Computed values

TaNbLi₂O₆ in R-3 was studied in SevenNet-l3i5 (machine-learned potential), where its atomic volume equals 11 Å^3/atom.
Within DFT-r2SCAN, ZrHfAs₃Se in P4mm (remark: doubtful: it includes the strain energy of another functional's geometry) is found to have a ΔH_f of -1.0 eV per atom.
SnPbS₂ in R-3m was studied in DFT-PBE (remark: without LO-TO splitting), where its highest-frequency Γ mode without LO–TO splitting equals 221 cm^-1.
Within PBE+D3(BJ), ZrBr4 in P2/c is found to have an average first-shell bond length around the Br site of 2.656 Å.
AlGaPSb in P3m1 (+2% biaxial strain in the (0001) plane) was studied in PET-OMAD-S (machine-learned potential), where its atomic volume equals 25 Å^3/atom.
Within DFT-PBE, ReVS₄ in P-6m2 (+3% biaxial strain in the (0001) plane, other dimensions held) is found to have a density of states N(E) averaged over approximately E_F ± 0.2 eV of 0.910 states/eV per atom.
Within MACE-MPA-0 (machine-learned potential), Zr₂TiO₆ in P-3m1 is found to have an atomic volume of 11 Å^3/atom.
Within DFT-PBEsol, ζ-Zn₁₃Fe (+1.5% biaxial strain in the (001) plane) (remark: doubtful) is found to have an E(ε) − E(0) of 3.046 meV per atom.
Within DFT-PBE, YNi2B2C in I4/mmm (-3% uniaxial strain along [001]) is found to have a mean transverse strain ε_trans of 1.085 %.
Experimentally, MoFeBa2O6 (Fm-3m) has a saturation moment per atom of 0.37 μB (polycrystal, 8 K, SQUID magnetometry). Within DFT-PBEsol, MoFeBa₂O₆ in P4/mmm is found to have a magnetic moment of 0.4 μB/atom.
SnTiBa₂O₆ in Pmm2 (+1.2% biaxial strain in the (100) plane) was studied in rigid-ion Morse (force field) (remark: doubtful), where its E(ε) − E(0) equals 3.047 meV per atom and its avg. in-plane stress (+ = tension) equals 2.962 GPa.
Within DFT-PBEsol, Zn₄MgO₅ in I-4 is found to have an electron effective mass m* of 0.19 m_e.